Computed values

formula  space group  case  functional  remark  calculated bandgap [eV]  measured
ordered Hf0.25Ti0.5Zr0.25O2  P422  -  HSE06  -  4.7  -
marcasite FeTe2  Pnnm  (010) surface, 6.3 Å film  PBE  doubtful  0.0  bulk FeTe2 (Pnnm): band gap 0.35 eV (electrical transport)